Computed values

compound & space group & case & functional & remark & result & observed \\
\hline
Cs2NaInBr5Cl & I4mm & - & r2SCAN meta-GGA & - & conduction-band effective mass 0.37 mₑ & - \\
FeB$_2$ & #62 & under 5 GPa & PET-OMAD-S (machine-learned potential) & - & volume 6.9 Å³/atom & FeB2 (P6/mmm) at ambient pressure: volume 8.12 Å³/atom (diffraction) \\
In$_2$Ag$_2$MgSr & #164 & - & DFT (PBEsol) & - & calculated band-gap energy 0.00 eV & - \\
Ag$_2$Pt$_3$Pd$_3$ & #10 & - & HSE06 hybrid DFT & - & N(E) within ~0.4 eV of E$_F$ 0.698 states/eV per atom; largest normal-mode wavenumber at the simulation cell's Brillouin-zone center 218.0 cm^-1; Pt$_3$Ag–Pd$_3$Ag mixing energy (R-3m endmembers as reference) -13.94 meV per atom & - \\
Y6Al2O & Fm-3m & - & HSEsol & doubtful: the average over energy may be far from the value at the Fermi level itself, and can even change the other way & N(E) within ~0.2 eV of E$_F$ 0.677 states/eV per atom & - \\
Cd$_3$ZnC$_4$N$_8$ & #166 & - & PET-OMAD-S (machine-learned potential) & - & E$_{form}$ 0.02 eV/atom & - \\
Ti4Cr & I4/m & -3% biaxial strain in the (001) plane & r2SCAN meta-GGA & - & N(E) within ~0.2 eV of E$_F$ 1.378 states/eV per atom; strain energy per atom 19.54 meV per atom; direction-averaged in-plane stress σ$_{ip}$ (positive for tension) -6.564 GPa & - \\
SnGe$_8$Si$_3$ & #156 & - & r2SCAN meta-GGA & without LO-TO splitting & highest Γ-point phonon frequency 394 cm^-1 & - \\
V$_2$CuO$_6$ & #2 & uniaxially strained by -0.5% along [001] & r2SCAN meta-GGA & - & volume 12.3 Å³/atom & - \\
AlBN2 & Pm & - & r2SCAN+rVV10 & - & calculated band-gap energy 1.93 eV & - \\
In$_3$GaAs$_3$Bi & #160 & - & DFT-LDA & doubtful: it includes the strain energy of another functional's geometry & E$_{form}$ -0.13 eV/atom & - \\
Sn$_2$LiNaBr$_6$ & #146 & - & DFT (PBEsol) & - & density ρ 4.091 g/cm3; mean nearest-neighbour distance 2.789 Å; unit-cell parameter a 7.329 Å; unit-cell parameter c 19.55 Å; mean distance d$_{avg}$ of the 4 nearest atoms from the Br site 2.909 Å & - \\
SnLaAg & #129 & - & rSCAN & doubtful: it includes the strain energy of another functional's geometry & E$_{form}$ -0.68 eV/atom & - \\
In$_4$HgAs$_4$Se & #160 & - & DFT (PBEsol) & - & E$_{form}$ -0.20 eV/atom & - \\
Pb$_2$AlLaMg & #156 & - & PBEsol+SOC & - & N(E) within ~0.2 eV of E$_F$ 0.216 states/eV per atom & - \\
Sn$_4$Se$_3$Te & #47 & - & r2SCAN meta-GGA & - & E$_{form}$ -0.36 eV/atom & - \\
TaRuAs & F-43m & - & DFT (PBEsol) & - & single-crystal elastic constant C44 83.86 GPa; Poisson's ratio ν$_H$ in the Hill approximation 0.346; polycrystalline longitudinal elastic wave velocity v$_l$ 5.134 km s⁻¹; polycrystalline transverse sound velocity 2.488 km s⁻¹; Debye temperature from elastic wave velocities 322.6 K & - \\
ZrCuP$_2$ & #129 & - & MS2 & - & volume 14.9 Å³/atom & - \\
Ag$_5$Rb & #191 & - & DFT (PBEsol) & - & G$_{Hill}$ 27.49 GPa; E$_{VRH}$ 71.98 GPa; single-crystal elastic constant C11 87.02 GPa; single-crystal elastic constant C12 36.61 GPa; single-crystal elastic constant C13 52.84 GPa; single-crystal elastic constant C33 126.6 GPa & - \\
SnAgNi & #139 & - & DFT (PBEsol) & - & calculated band-gap energy 0.00 eV & - \\
CaMgSe2 & Cmcm & - & TM & - & volume 25.0 Å³/atom & - \\
GaCuNa$_2$F$_6$ & #12 & - & r2SCAN meta-GGA & - & E$_{form}$ -2.59 eV/atom & - \\
Pd$_4$Y$_3$LaO$_{10}$ & #6 & (001) in-plane biaxial strain of +2.4% & DFT (PBEsol) & without LO-TO splitting & highest Γ-point phonon frequency 582 cm^-1 & - \\
MoSi$_5$C$_6$ & #156 & - & r2SCAN meta-GGA & - & unit-cell parameter a 3.090 Å; unit-cell parameter c 15.62 Å; density ρ 3.968 g/cm3; mean nearest-neighbour distance 1.897 Å & - \\
KSr2O6I & R-3 & -1.5% biaxial strain in the (11-20) plane & DFT-LDA & doubtful: the cells may differ in a second way, such as a distortion that only some of them made, so their differences needn't come from the stated change & strain energy per atom 1.384 meV per atom; direction-averaged in-plane stress σ$_{ip}$ (positive for tension) -1.623 GPa & - \\
rock-salt GaN & - & uniaxially strained by +2% along [001] & HSE06 hybrid DFT & - & calculated smallest valence-to-conduction band gap at the same k-point 3.838 eV & unstrained GaN (wurtzite, P63mc): band gap 3.4 eV (at Γ) \\
Ti3Pt & Pm-3n & at 4.5 GPa & r2SCAN meta-GGA & - & volume 15.4 Å³/atom & Ti3Pt (Pm-3n) at ambient pressure: volume 15.91 Å³/atom (diffraction) \\
RbBrF$_2$ & #166 & (0001) in-plane biaxial strain of -2.25% & PBEsol+D3(BJ) & - & static relative permittivity 4.8 & - \\
Al$_3$Rh$_2$Mn & #123 & - & HSE06 hybrid DFT & doubtful & incompressibility 143 GPa & - \\
HfTiB$_2$ & #38 & - & DFT (PBEsol) & - & lowest ω$_{opt}$(Γ) (< 0 if imaginary) 244.8 cm^-1; electron-phonon mass enhancement parameter λ 0.328; electron mean free path λ (300 K) 5.873 nm & - \\
CuPd2Sn & P4/mmm & - & DFT (PBEsol) & - & polycrystalline transverse sound velocity 2.276 km s⁻¹; Debye temperature from elastic wave velocities 308.4 K & - \\
NbYGe & #129 & - & DFT (PBEsol) & - & volume 20.6 Å³/atom & - \\